Calculated properties

NpMnB4 [No. 65] by r2SCAN => ΔE_f -0.57 eV per atom
ScIr6Ga [Fm-3m] by PBE => net spin moment 0.00 μ_B/atom
Ti3Ga2 [P4/mbm] by r2SCAN => volume 16.5 A^3/atom
Cs3Tl2Cl5 [No. 65] by r2SCAN+rVV10 => net spin moment 0.00 μ_B/atom
AgHgSCl [No. 10] by HSE06 => calculated band gap 2.29 eV
HoCdIO6 [No. 163] by PBE (remark: 4f moments left out) => net spin moment 0.00 μ_B/atom
LiIrPtGa4 [No. 123] by r2SCAN => bulk modulus B 136 GPa
LiBiO2 [No. 15] by r2SCAN => net spin moment 0.00 μ_B/atom
CsPuO4 [No. 47] by r2SCAN => maximum local magnetic moment 1.09 μ_B, net magnetization 0.00 T, absolute spin polarisation at the Fermi level 34 %, E(lowest non-FM order) − E(FM) -17 meV per magnetic atom
CsLiFe2O4 [No. 28] by r2SCAN => maximum local magnetic moment 3.49 μ_B, net magnetization 0.00 T, E(lowest non-FM order) − E(FM) -430 meV per magnetic atom
Ca2Ir3Be [No. 166] by r2SCAN => calculated band gap 0.00 eV
LiCaAs [Pnma] by the RPA on formation and cohesion (on PBEsol's orbitals) => ΔE_f^RPA -1.16 eV per atom, atomisation energy per atom within the random phase approximation (RPA) 3.10 eV per atom
CaO·H2O [No. 62] by PBE => ΔE_f -1.75 eV per atom; vs experiment: Ca(OH)2 (portlandite, P-3m1): formation enthalpy = -235.8 kcal/mol (298 K)
Ge2As2Te5 [No. 164] by r2SCAN+rVV10 => ΔE_f -0.02 eV per atom
CaTiN2 [No. 59] by r2SCAN+rVV10 => net spin moment 0.00 μ_B/atom
ScNiBC [No. 129] by r2SCAN+rVV10 => volume 10.6 A^3/atom
RbAuSe [Cmcm] by HSE06 under pressure (with r2SCAN+rVV10's cells and pressures) => change in the lowest direct HSE06 energy gap per unit volumetric strain -0.75 eV
BaSrSbF [No. 14], no spin by r2SCAN+rVV10 => ρ 4.72 g/cm^3, cohesion energy 4.38 eV per atom
BN [No. 194] by r2SCAN => ρ 2.21 g/cm^3, energy relative to competing phases -1242 meV/atom, cohesion energy 6.87 eV per atom; vs experiment: density = 2.25 g/cm³ (hexagonal, theoretical), cohesive energy = 6.6 eV per atom (hexagonal)
CsFeF5 [No. 83] by r2SCAN+U => ΔE_f -2.51 eV per atom
Y2FePt3 [No. 166] by r2SCAN => net spin moment 0.47 μ_B/atom
NaMn2O4 [C2/m] by PBE => maximum local magnetic moment 2.10 μ_B, net magnetization 0.73 T, absolute spin polarisation at the Fermi level 100 %, E(lowest non-FM order) − E(FM) -0.2 meV per magnetic atom
KBaNiO3 [No. 11] by r2SCAN+U => maximum local magnetic moment 1.79 μ_B, net magnetization 0.00 T, E(lowest non-FM order) − E(FM) -225 meV per magnetic atom
CaFe2Ge2 [No. 12] by PBE => ρ 5.85 g/cm^3, energy relative to competing phases 17 meV/atom, cohesion energy 4.16 eV per atom, DOS at the Fermi level 0.70 per eV per atom
GdPdZn [P-62m] by PBE => bulk modulus B 83 GPa
Cd2AsBr2 [No. 14] by HSE06 => calculated band gap 1.86 eV
chalcopyrite CuGaSe2 [No. 122] by r2SCAN => Debye average elastic wave velocity (v_m) 2.67 km/s, longitudinal sound velocity along the fastest direction 4.82 km/s, speed of the slowest acoustic mode in its slowest direction 1.90 km/s, characteristic acoustic impedance of the polycrystalline material 25.0 MRayl, Cahill–Watson–Pohl κ_L,min at T = 300 K 0.62 W/m-K
GeO2 [No. 1] by PBE => ΔE_f -1.43 eV per atom; vs experiment: GeO2 (quartz type, P3121): formation enthalpy = -131.7 kcal/mol
LiMgN [No. 131] by HSE06 => calculated band gap 3.52 eV; vs experiment: LiMgN (alloy, Fm-3m): band gap = 3.3 eV
KYP2O6 [No. 194] by r2SCAN => ρ 3.00 g/cm^3, cohesion energy 5.67 eV per atom
ZnGeN2 [No. 115] by r2SCAN => ρ 6.09 g/cm^3, energy relative to competing phases 49 meV/atom, cohesion energy 3.99 eV per atom
BaNdMo2O6 [No. 123], no spin by PBE => ρ 7.23 g/cm^3, DOS at the Fermi level 0.50 per eV per atom